DFT results

- OS3Si (space group I-4): r2SCAN+rVV10 cell volume per atom 20.9 Å³ per atom
- As2Cd2Se2Sr3 (space group Pnnm): r2SCAN+rVV10 cell volume per atom 28.1 Å³ per atom
- VW4 (space group I4/m): r2SCAN cell volume per atom 15.3 Å³ per atom
- strontium scandium antimonide (SrScSb) (space group I4/mmm): r2SCAN cell volume per atom 30.4 Å³ per atom
- Ag11Ge6Hg6InS24 (space group P1): r2SCANh cell volume per atom 23.4 Å³ per atom
- Ta-Pd compound TaPd2 (space group Cmcm): r2SCAN cell volume per atom 15.7 Å³ per atom; vs measured: TaPd2 (Immm): volume = 15.36 Å³/atom (diffraction)
- Hg2Ta2O7 (space group Fd-3m): HSE06 cell volume per atom 13.1 Å³ per atom
- hafnium carbide (Hf3C2) (space group Fddd): r2SCAN cell volume per atom 14.9 Å³ per atom